Simulation summary

TiWZrC2 [R3m] by PET-OMat-S (machine-learned potential) => elastic constant C44 103.7 GPa, Poisson's ratio (Hill average) 0.264, longitudinal speed of sound in a polycrystal 6.392 km/s, transverse speed of sound in a polycrystal 3.618 km/s, elastic Debye temperature 510.8 K
tetragonal Ni3Ti4P8 [P-4m2, no. 115] by PET-OMat-S (machine-learned potential) => elastic constant C44 85.80 GPa
rhombohedral Bi2AlIn [R-3m, no. 166] by MACE-MPA-0 (machine-learned potential) => elastic constant C44 25.31 GPa, Poisson's ratio (Hill average) 0.375, longitudinal speed of sound in a polycrystal 2.680 km/s, transverse speed of sound in a polycrystal 1.200 km/s, elastic Debye temperature 131.2 K
ZnHgSeTe [P3m1] by r2SCAN (remark: doubtful) => elastic constant C44 15.49 GPa, Poisson's ratio (Hill average) 0.349, longitudinal speed of sound in a polycrystal 3.181 km/s, transverse speed of sound in a polycrystal 1.533 km/s, elastic Debye temperature 167.1 K
trigonal BiCuPCl [P3m1, no. 156] by PET-MAD-S 1.6+D3(BJ) (machine-learned potential) => elastic constant C44 8.34 GPa, Poisson's ratio (Hill average) 0.298
Na2TaNbO6 [R-3] by SevenNet-l3i5 (machine-learned potential) => elastic constant C44 31.50 GPa, Poisson's ratio (Hill average) 0.315, longitudinal speed of sound in a polycrystal 5.998 km/s, transverse speed of sound in a polycrystal 3.117 km/s, elastic Debye temperature 449.8 K
trigonal Sn3Ge2Si [P3m1, no. 156] by MACE-MPA-0 (machine-learned potential) => elastic constant C44 19.49 GPa
rhombohedral Au4La3 [R-3, no. 148] by SevenNet-0 (machine-learned potential) => elastic constant C44 16.16 GPa, Poisson's ratio (Hill average) 0.396, longitudinal speed of sound in a polycrystal 2.819 km/s, transverse speed of sound in a polycrystal 1.171 km/s, elastic Debye temperature 132.9 K
fcc palladium by PBEsol => elastic constant C44 77.78 GPa [experimental value: C44 71.6 GPa (single crystal, 298 K)]
trigonal AlGa2SbAs2 [P3m1, no. 156] by MACE-MPA-0 (machine-learned potential) => elastic constant C44 24.09 GPa
tetragonal Cd2SnS3 [I4/mmm, no. 139] by PET-OMAD-S (machine-learned potential) => elastic constant C44 23.37 GPa
wurtzite indium mononitride [P63mc, no. 186] by WC (remark: doubtful) => elastic constant C44 39.92 GPa, Poisson's ratio (Hill average) 0.332, Vickers hardness (empirical estimate) 6.950 GPa, longitudinal speed of sound in a polycrystal 5.215 km/s, transverse speed of sound in a polycrystal 2.614 km/s, elastic Debye temperature 347.3 K [experimental value: nanoindentation hardness 8.8 GPa (295 K, nanoindentation on the basal faces), Debye temperature 660 K (calorimetric, fit over narrow temperature range, heat capacity Debye fit); InN (P63mc): C44 55 GPa (film, grazing-incidence inelastic x-ray scattering)]
trigonal PtSnS4 [P3m1, no. 156] by MACE-MPA-0+D3(BJ) (machine-learned potential) => elastic constant C44 7.80 GPa, Poisson's ratio (Hill average) 0.316
trigonal Ga3NPAs [P3m1, no. 156] by PET-OMAD-S (machine-learned potential) => elastic constant C44 39.22 GPa, Poisson's ratio (Hill average) 0.293, Vickers hardness (empirical estimate) 6.400 GPa, longitudinal speed of sound in a polycrystal 5.323 km/s, transverse speed of sound in a polycrystal 2.880 km/s, elastic Debye temperature 366.3 K
trigonal Mo2WNbS8 [P3m1, no. 156] by GFN1-xTB (tight binding) => elastic constant C44 4.44 GPa, Poisson's ratio (Hill average) 0.322
HgZn2SeTe2 [I-4m2] by Stillinger-Weber (force field) => elastic constant C44 27.55 GPa, Poisson's ratio (Hill average) 0.336, longitudinal speed of sound in a polycrystal 3.565 km/s, transverse speed of sound in a polycrystal 1.772 km/s, elastic Debye temperature 194.9 K